Task: estimate the HSE06 result for Ba2SbBr in R-3m (on the lattice of Ba2BiBr).
Answer: computed smallest direct gap 1.762 eV, shear modulus (Hill average) 10.88 GPa, Young's modulus (Hill average) 27.38 GPa, elastic constant C11 39.60 GPa, elastic constant C12 13.35 GPa and elastic constant C13 11.94 GPa

Q: What does r2SCAN+D3(BJ) give for WNb2S6 in P-6m2?
A: The density of states within about 0.2 eV of the Fermi level is 0.580 states/eV per atom.

Task: estimate the PBEsol result for CsPbGeO3F in P-6m2.
Answer: formation energy -1.54 eV per atom

Task: estimate the PET-OMat-S (machine-learned potential) result for Sr6AgPt in P-3, No. 147.
Answer: bulk modulus 17 GPa

Q: What does PBE0 give for Au3PTe2S2 in Pc, No. 7?
A: The computed band gap is 1.57 eV.

Q: What does HSE06 give for Pt in R-3m, No. 166 (+2% biaxial strain in the (0001) plane, other dimensions held)?
A: The density of states within about 0.2 eV of the Fermi level is 1.275 states/eV per atom, the mean Fermi velocity is 5.060 10⁵ m/s, the energy relative to the unstrained cell is 23.78 meV/atom and the mean in-plane stress, positive in tension is 11.47 GPa.

Q: What does r2SCAN give for Cs2CeBr6 in P-3m1?
A: The shear modulus (Hill average) is 5.87 GPa, the Young's modulus (Hill average) is 15.24 GPa, the elastic constant C11 is 24.56 GPa, the elastic constant C12 is 9.14 GPa and the elastic constant C13 is 6.76 GPa.

Task: estimate the HSE06+D3 result for C6Cl2N2S4 in P2_1/c, No. 14.
Answer: computed smallest direct gap 1.593 eV and hole mass (harmonic mean over directions) 4.320 m_e

Task: estimate the rev-vdW-DF2 result for ZrNbSe4 in P2/m (-3% uniaxial strain along [001]).
Answer: computed band gap 0.00 eV

Task: estimate the rVV10 result for CS2 in P4_2/mnm, No. 136 (at 0.5 GPa).
Answer: volume 24.4 Å³ per atom

Q: What does PBEsol give for InScN2 in P3m1, No. 156?
A: The longitudinal speed of sound in a polycrystal is 6.526 km/s, the transverse speed of sound in a polycrystal is 3.321 km/s and the elastic Debye temperature is 460.8 K.

Q: What does revPBE0 give for InGaP2 in P3m1, No. 156?
A: The computed smallest direct gap is 2.113 eV.
As measured, InGaP2 (alloy, F-43m) has a band gap of 1.9 eV (295 K).

Task: estimate the LDA result for Nb3Co3Pt2 in Pmm2 (on the lattice of Mo3Co3Pt2).
Answer: computed band gap 0.00 eV

Q: What does rev-vdW-DF2 give for MoSnPtS6 in P3m1?
A: The density of states within about 0.2 eV of the Fermi level is 0.190 states/eV per atom.

Q: What does PBEsol give for Sc5AuAg4 in P4/mmm, No. 123?
A: The volume is 19.3 Å³ per atom.

Q: What does vdW-DF give for VReSe3Te in Pm, No. 6?
A: The density of states within about 0.2 eV of the Fermi level is 0.421 states/eV per atom.

Task: estimate the PBEsol result for Mn4CuPdNi2 in Cmmm, No. 65 (at 10 GPa).
Answer: density of states within about 0.2 eV of the Fermi level 1.295 states/eV per atom, spin polarisation near the Fermi level 31.77 % and largest spin moment on one atom 1.558 μB

Task: estimate the PBEsol result for AlFe in Pm-3m, No. 221.
Answer: volume 11.5 Å³ per atom
Experiment gives AlFe (Pm-3m) a volume of 12.32 Å³/atom (diffraction).

Q: What does r2SCAN give for MgZn3Te4 in P-43m, No. 215?
A: The hole mass (harmonic mean over directions) is 0.275 m_e, the shear modulus (Hill average) is 20.95 GPa, the Young's modulus (Hill average) is 54.58 GPa, the elastic constant C11 is 64.25 GPa and the elastic constant C12 is 37.01 GPa.

Q: What does r2SCAN give for GdAuOSe in P4/nmm, No. 129?
A: The electron effective mass is 0.19 electron masses.

Q: What does PET-OMat-S (machine-learned potential) give for Sr3V2Se7 in I4/mmm?
A: The formation energy is -1.16 eV per atom.

Q: What does LDA give for EuAu in Cmcm, No. 63?
A: The computed band gap is 0.00 eV.

Task: estimate the r2SCAN result for ZrTi2N in Cmmm.
Answer: transverse speed of sound in a polycrystal 4.187 km/s and elastic Debye temperature 558.0 K

Q: What does r2SCAN give for AgCu4In3 in P3m1, No. 156?
A: The lattice constant a is 3.031 Å, the lattice constant c is 17.26 Å, the density is 8.539 g/cm³ and the mean distance to the nearest neighbour is 2.658 Å.